Calculated properties

With MACE-MPA-0 (machine-learned potential), we obtain for AlBP2 in R3m, #160 a volume of 16.1 Å³ per atom.
With LDA, we obtain for CuFe7C2 in P4/mmm (-1.5% biaxial strain in the (001) plane) a net magnetization of 1.29 Bohr magnetons per atom.
Calculations on MoSeTe in P63mc, #186 (at 2 GPa) with LDA yield an electron band mass of 0.49 mₑ.
Calculations on HgMgPb3Te5 in R3m, #160 (at 6 GPa) with MACE-MPA-0 (machine-learned potential) yield a volume of 28.9 Å³ per atom.
Calculations on Hf2ZrWC4 in C2/m with PBE yield a theoretical VBM–CBM gap of 0.00 eV.
Calculations on Ir2NiPtSi4 in Pm, #6 with r2SCAN (remark: doubtful: it includes the strain energy of another functional's geometry) yield an E_form of -0.69 eV/atom.
With PBEsol, we obtain for ordered Mg0.25Cd0.25Zn0.5O in Amm2, #38 (uniaxial strain ∥ [010]: +0.8%) a lowest zone-centre optic mode frequency (negative when imaginary) of 44.23 1/cm.
Calculations on Ca4Mn2O11Sc2 in P4/mmm, #123 with PET-OMat-S (machine-learned potential) (remark: not the ground state) yield a lowest zone-centre optic mode frequency (negative when imaginary) of -232.3 1/cm.
With PBE, we obtain for a sheet of ordered In0.75Ga0.25Te (biaxial in-plane strain ε = +4.5%) a VBM depth below vacuum of 5.27 eV.
With r2SCAN, we obtain for ScTa in P-3m1, #164 (with the lattice vectors of TiTa) an electronic density of states near the Fermi level (within about 0.2 eV) of 0.975 states/eV per atom and an average electron speed at the Fermi level of 2.563 10⁵ m/s.
With LDA, we obtain for ordered Cd0.5Hg0.5S0.5Te0.5 in R3m, #160 (remark: without LO-TO splitting) a highest Γ-point phonon frequency of 280 1/cm.
With HSE06@PBE, we obtain for a sheet of Cl18Hg3Pb2Si a VBM depth below vacuum of 8.46 eV.
With SevenNet-l3i5 (machine-learned potential), we obtain for Sc2AlN3 in R3 a bulk modulus B of 154 GPa.
With r2SCAN, we obtain for a sheet of SbScSeTe2 (biaxial in-plane strain ε = +4%) an average nearest-neighbour interatomic distance of 2.900 Å, a thickness excluding van der Waals radii of 6.676 Å, a minimum first-shell distance around Sb of 2.834 Å and a longest Sb–X distance (X = first-shell neighbor) of 2.834 Å.
Calculations on Ni (uniaxial strain ∥ [110]: -1.5%) with RPBE yield a volume of 11.2 Å³ per atom. When unstrained Ni (Fm-3m) is measured, the volume is 10.94 Å³/atom (293 K, diffraction).
With PET-OMat-S (machine-learned potential), we obtain for GeNb3Ru3Si2Sn in Pm, #6 a bulk modulus B of 157 GPa.
Calculations on In4SiGe3O14 in R-3m (-1% uniaxial strain along [1-100]) with r2SCAN yield an electron band mass of 0.22 mₑ.
With SevenNet-0+D3(BJ) (machine-learned potential), we obtain for Cu2InGaO4 in Pmma (+4.5% uniaxial strain along [001]) a volume of 12.8 Å³ per atom.
Calculations on ordered Sc0.5Ga0.5N in P3m1, #156 with GLLB-SC yield a theoretical Eg^dir of 3.638 eV.
Calculations on Ni4SiV3 in Pm, #6 with PET-OMat-S (machine-learned potential) yield a bulk modulus B of 191 GPa.
With optB88-vdW, we obtain for BiGe2S5Sb in R3m, #160 an E_form of -0.38 eV/atom.
Calculations on Sb2Se3 in Pnma, #62 with PBE+D3(BJ) yield a volume of 26.3 Å³ per atom. Experiment gives it a volume of 26.92 Å³/atom (diffraction).
With r²SCAN+rVV10, we obtain for ScB3N4 in Pmm2 (on the lattice of AlB3N4) an electronic density of states near the Fermi level (within about 0.2 eV) of 0.174 states/eV per atom.
Calculations on Ge2Pb2ScTa in C2, #5 ((100)-plane biaxial strain: +4.5%, cell clamped out of plane) with PBE yield an average nearest-neighbour interatomic distance of 2.929 Å, a minimum first-shell distance around Ge of 2.885 Å and a longest Ge–X distance (X = first-shell neighbor) of 3.097 Å.
Calculations on ordered Ba0.5Sr0.5ZrO3 in P4/mmm, #123 with LAK (remark: doubtful: it includes the strain energy of another functional's geometry) yield an E_form of -3.64 eV/atom.
Calculations on ordered Ba0.5Sr0.5TiO3 in Pmm2, #25 (uniaxial strain ∥ [001]: +0.8%) with SCAN yield an electron band mass of 0.71 mₑ.
With LDA, we obtain for ScInAlN3 in C2/m a minimum first-shell distance around N of 2.022 Å and a longest N–X distance (X = first-shell neighbor) of 2.358 Å.
Calculations on purple plague (AuAl2) in Fm-3m (-0.5% uniaxial strain along [111]) with optB88-vdW (remark: without LO-TO splitting) yield a highest Γ-point phonon frequency of 248 1/cm.
Calculations on CoFe7Ni6 in P4/mmm, #123 (uniaxial strain ∥ [001]: -1.2%) with MACE-MPA-0 (machine-learned potential) yield a volume of 11.4 Å³ per atom.
With SevenNet-0 (machine-learned potential), we obtain for BGaP2 in P-4m2, #115 (remark: without LO-TO splitting) a highest Γ-point phonon frequency of 563 1/cm.
Calculations on SbNiO3 in P4mm with rev-vdW-DF2 yield a crystal density of 6.742 g/cm3, an average nearest-neighbour interatomic distance of 1.970 Å, a unit-cell parameter a of 3.698 Å, a cell parameter along the c axis of 4.115 Å and an average of the 5 shortest interatomic distances from the Ni site of 1.893 Å.
With HSE06, we obtain for a sheet of HfSeTe (biaxial in-plane strain ε = +1.2%) a theoretical Eg^dir of 0.464 eV.